Computed values

## Cu3Ni2 (#12), +2.4% (001) biaxial strain, out-of-plane dimension fixed
DFT (PBE) results
average distance from each atom to its closest neighbor: 2.524 Å
shortest center-to-vertex distance in the Cu coordination polyhedron: 2.522 Å
distance from Cu to its farthest first-shell neighbor: 2.592 Å

## CdI2-type MgBr2, (0001) plane strained biaxially by +0.5%
PBE+D3(BJ) results
strain component in the direction normal to (0001): -0.279 %

## TaNb2C3 (Immm), -1% biaxial strain in the (001) plane
r2SCAN meta-GGA results
lowest zone-center optical phonon frequency (negative if imaginary): 128.3 1/cm

## Ti2MoZrO8 (#21)
DFT (PBE) results
ρ: 4.453 g/cc
average distance from each atom to its closest neighbor: 1.996 Å
a-axis length: 5.547 Å
lattice parameter b: 9.970 Å
unit-cell edge length c: 5.542 Å
avg. NN distance at the Mo site (6 neighbors): 2.003 Å

## InPr3O (#221)
DFT (PBEsol) results
average volume per atom: 22.6 Å^3/atom
experimental value: volume = 24.73 Å³/atom (120 K, diffraction)

## C3Si5 (Pm)
SevenNet-l3i5 (machine-learned potential) results
average volume per atom: 13.1 Å^3/atom

## HfSiO4 (I41md)
revTPSS results
remark: doubtful: it includes the strain energy of another functional's geometry
formation energy per atom: -2.97 eV atom⁻¹
experimental value: HfSiO4 (I41/amd): formation enthalpy = -2050 kJ/mol (powder, 298 K, drop solution calorimetry)

## Ti2PbSrO6 (#121)
MACE-MPA-0 (machine-learned potential) results
average volume per atom: 12.4 Å^3/atom

## V2InC (P63/mmc), -3% biaxial strain in the (0001) plane
r2SCAN meta-GGA results
strain component in the direction normal to (0001): 2.075 %

## Cu3Mg2CdP4 (P-42m)
RPBE results
formation energy per atom: -0.02 eV atom⁻¹

## CaSrAsI (#25), +1% (001) biaxial strain, out-of-plane dimension fixed
DFT (PBEsol) results
theoretical band gap Eg: 0.60 eV

## MgCd4ZnTe6 (Cm), +1% biaxial strain in the (001) plane
GLLB-SC results
hole effective mass (harmonic mean over directions): 0.247 m_e

## MgGeSb2 (#33)
PBE0@PBE results
theoretical band gap Eg: 1.57 eV

## InBN2 (P3m1)
r2SCAN meta-GGA results
remark: doubtful: it includes the strain energy of another functional's geometry
formation energy per atom: 0.07 eV atom⁻¹

## GaIn4As2P3 (#119)
SevenNet-0 (machine-learned potential) results
remark: without LO-TO splitting
highest phonon wavenumber at q = 0 (without LO–TO splitting): 305 1/cm

## ZnGeTi2O6 (#146), (0001) plane strained biaxially by -3%
DFT (PBEsol) results
theoretical band gap Eg: 0.97 eV

## Ti2Co (#225)
optB88-vdW results
single-crystal elastic constant C44: 0.40 GPa
Poisson's ratio from the Hill-averaged bulk and shear moduli: 0.454

## SiSn (P63mc)
r2SCAN meta-GGA results
ρ: 4.479 g/cc
average distance from each atom to its closest neighbor: 2.601 Å
a-axis length: 4.239 Å
unit-cell edge length c: 6.994 Å
shortest Sn nearest-neighbor distance: 2.601 Å

## SnSi3O8 (#160), pressure: 2.5 GPa
DFT-LDA results
volume change: -1.893 %

## Pb2SSe (#166), pressure: 0.5 GPa
DFT (PBEsol) results
average volume per atom: 26.8 Å^3/atom

## AuSbTeSe (#160)
PET-OMAD-S (machine-learned potential) results
average volume per atom: 24.2 Å^3/atom

## WTiO4 (C2/m), -1.5% biaxial strain in the (001) plane
DFT (PBE) results
a-axis length: 9.779 Å
lattice parameter b: 3.764 Å
unit-cell edge length c: 7.974 Å
ρ: 7.062 g/cc
average distance from each atom to its closest neighbor: 1.946 Å
shortest center-to-vertex distance in the Ti coordination polyhedron: 1.910 Å

## Ti2SiGe (#10), (001) plane strained biaxially by +1.5%
DFT (PBEsol) results
average volume per atom: 15.1 Å^3/atom

## Fe3Mn (#221)
r2SCAN meta-GGA results
magnetization M: 3.03 μB/atom

## Cu5In4Sn (Cm)
DFT-LDA results
theoretical band gap Eg: 0.00 eV

## alpha-Al2O3 (R-3c), -3.6% biaxial strain in the (0001) plane
GLLB-SC results
hole effective mass (harmonic mean over directions): 1.103 m_e

## CaF2-type CoSi2, pressure: 3 GPa
DFT (PBEsol) results
lowest zone-center optical phonon frequency (negative if imaginary): 350.8 1/cm

## Ga5AsSb4 (R3m), +1% biaxial strain in the (10-10) plane
DFT (PBEsol) results
average volume per atom: 27.7 Å^3/atom

## ZnMgO2 (#156), (0001) plane strained biaxially by -0.75%
WC results
average volume per atom: 11.8 Å^3/atom

## Ti2GeSi3 (#21)
r2SCAN meta-GGA results
a-axis length: 4.840 Å
lattice parameter b: 8.589 Å
unit-cell edge length c: 8.340 Å
ρ: 4.840 g/cc
average distance from each atom to its closest neighbor: 2.553 Å
shortest center-to-vertex distance in the Ti coordination polyhedron: 2.560 Å

## Ti2RuFeO6 (R3), -1.5% uniaxial strain along [11-20]
DFT (PBEsol) results
E_strain: 0.690 meV/atom
longitudinal stress in uniaxial tension (+) or compression (−): -1.583 GPa

## AlGa4P5 (#8), (001) plane strained biaxially by +2%
GFN1-xTB (tight binding) results
average volume per atom: 22.8 Å^3/atom